According to WC, GeTa4C4Sn (space group I-4) (remark: doubtful: it includes the strain energy of another functional's geometry) has an enthalpy of formation of 0.41 eV/atom.

At the r2SCAN level, orthorhombic PbSe₄Sn₂Zn (space group Pmm2) (with the lattice vectors of PbSn₂ZnS₄) (remark: doubtful: a control may not isolate what it is meant to, or may not be quite as described) shows a mean NN distance of 2.750 Å and a Se-site bond distance averaged over the first neighbor shell of 2.873 Å.

At the r2SCAN level, B2 CoAl (space group Pm-3m) shows an average Fermi velocity of 3.139 10⁵ m/s, a Voigt–Reuss–Hill shear modulus of 132.9 GPa, an E_Hill of 326.1 GPa, an elastic stiffness coefficient c11 of 330.1 GPa, an elastic stiffness coefficient c44 of 162.9 GPa and an aggregate shear-wave velocity VS of 4.574 km/s. Experiment gives CoAl (Pm-3m) a Young's modulus of 294 GPa (B2).

According to r2SCAN, HfTa4MoSi4 (space group P4/m) has a theoretical VBM–CBM gap of 0.00 eV.

At the r2SCAN level, tetragonal ordered In₀.₆Ga₀.₄P₀.₈As₀.₂ (space group I4̄m2) (at a pressure of 1.5 GPa) shows an orientationally averaged effective hole mass (harmonic average) of 0.180 m_0.

According to PBEsol, monoclinic Li₅O₄Ru (space group C2/m) has a magnetic moment of 0.30 μB per atom.

According to PBEsol+DMFT, tetragonal Al₆MoNb (space group P4/mmm) has a long-time d-shell moment in the paramagnet (maximum over sites) of 0.465 μB, a highest instantaneous on-site magnetic moment of the d electrons of 1.756 μB and a quasiparticle mass renormalization of 1.380.

According to rVV10, tetragonal CuFePb (space group P4/nmm) (remark: doubtful) has a MAE (positive for easy axis) of -0.044 meV per atom and a MAE density (easy axis if positive) of -0.395 MJ/m³.

At the PBEsol level, orthorhombic CoRu₂Y₂ (space group Immm) shows a lowest Γ-point phonon frequency excluding acoustic modes (imaginary reported as negative) of 76.94 cm-1.

At the r2SCAN level, TiRu2MoN4 (space group P-3m1) shows a ρ_calc of 8.376 g/cm3, a mean NN distance of 2.120 Å, a lattice parameter a of 2.888 Å, a unit cell dimension c of 11.03 Å and an average Ti-site bond length (6 nearest neighbors) of 2.058 Å.

At the HSE06+D3(BJ) level, monoclinic C₂₀H₁₄N₂S₆ (space group P2₁/c) shows a theoretical VBM–CBM gap of 1.69 eV.

At the PBEsol level, CrRu2ZnGa (space group Pmmn) shows an enthalpy of formation of -0.07 eV/atom.

According to PET-OMat-S (machine-learned potential), TaAl2 (space group Fddd) has a total-energy difference E − E_P6422 of -34.43 meV per atom.

According to MACE-MPA-0 (machine-learned potential), orthorhombic SeTe₂Zn₃ (space group C222) (biaxially strained by -1.5% in the (001) plane) has a ΔE vs. the undeformed cell of 2.552 meV per atom and an average in-plane normal stress (+ tensile, − compressive) of -1.114 GPa.

According to SevenNet-0 (machine-learned potential), orthorhombic MgMn₂SeTe₂ (space group Immm) (remark: not the ground state) has a lowest Γ-point phonon frequency excluding acoustic modes (imaginary reported as negative) of 62.86 cm-1.

At the HISS level, tetragonal lanthanum oxytelluride (space group I4/mmm) shows a theoretical VBM–CBM gap of 3.13 eV.

At the PBEsol level, Mn2FeGa (space group P4/mmm) (remark: without LO-TO splitting) shows a highest Γ-point phonon frequency of 322 cm-1.

According to HSE06, rhombohedral La₆O₁₂U (space group R3̄) (+1.5% biaxial (0001) strain at constant perpendicular cell length) has a theoretical minimum vertical band gap of 3.770 eV and an orientationally averaged effective hole mass (harmonic average) of 3.263 m_0.

According to LDA, tetragonal Ag₅Al₄Mg (space group P4/mmm) (with the lattice vectors of MgPd₅Al₄) has a density of states within about 0.2 eV of the Fermi energy of 0.229 states/eV per atom.

At the PBEsol level, orthorhombic Mg₅Sc₃ (space group Cmmm) shows a lowest Γ-point phonon frequency excluding acoustic modes (imaginary reported as negative) of 78.64 cm-1.

According to rev-vdW-DF2, monoclinic Br₆CrMn₂ (space group C2/m) has a mean atomic volume of 26.3 A^3/atom.

According to PBEsol, orthorhombic CuMnSc₂Si₄ (space group Amm2) (biaxially strained by -2.4% in the (001) plane) has a density of states within about 0.2 eV of the Fermi energy of 0.543 states/eV per atom, a ΔE vs. the undeformed cell of 18.26 meV per atom and an average in-plane normal stress (+ tensile, − compressive) of -8.604 GPa.

According to r2SCAN, orthorhombic AuCuS (space group Cmcm) has a theoretical VBM–CBM gap of 0.00 eV.

At the MACE-MPA-0 (machine-learned potential) level, rhombohedral CoNi₂RuSi₈ (space group R3̄m) shows a bulk elastic modulus of 168 GPa.

At the HSE03 level, TiAgGe2 (space group P4/nmm) shows a density of states within about 0.2 eV of the Fermi energy of 0.465 states/eV per atom.

According to MACE-MPA-0 (machine-learned potential), orthorhombic PtRuTa₂ (space group Cmmm) (-1.6% [001] uniaxial strain) (remark: doubtful) has a mean atomic volume of 16.2 A^3/atom.

According to PET-OMat-S (machine-learned potential), orthorhombic Cu₂GeS₃TeZn (space group Aem2) has an aggregate shear-wave velocity VS of 2.388 km/s and a Debye characteristic temperature from elastic data of 288.0 K.

At the r2SCAN level, Co2Ni2Cu (space group R3m) shows a mean atomic volume of 10.8 A^3/atom.

At the LDA level, trigonal silicon diselenide (space group P3̄m1) (remark: doubtful: the gap is so narrow that the bands may be inverted) shows an orientationally averaged effective hole mass (harmonic average) of 0.341 m_0.

At the PET-OMAD-S+D3(BJ) (machine-learned potential) level, monoclinic C₇H₃IN₄ (space group P2₁) (at a pressure of 1.5 GPa) shows a mean atomic volume of 11.2 A^3/atom. When C7H3IN4 (P21) at ambient pressure is measured, the volume is 13.22 Å³/atom (100 K, diffraction).

According to PET-OMAD-S (machine-learned potential), tetragonal ordered BaMg₀.₇₅Zn₀.₂₅ (space group P4/mmm) has an elastic stiffness coefficient c44 of 16.25 GPa, a Poisson's ratio (Voigt–Reuss–Hill average) of 0.248, a vL (polycrystal) of 2.891 km/s, an aggregate shear-wave velocity VS of 1.673 km/s and a Debye characteristic temperature from elastic data of 165.7 K.

According to r2SCAN, InLaAu2Zn2 (space group C2/m) has a bulk elastic modulus of 86 GPa.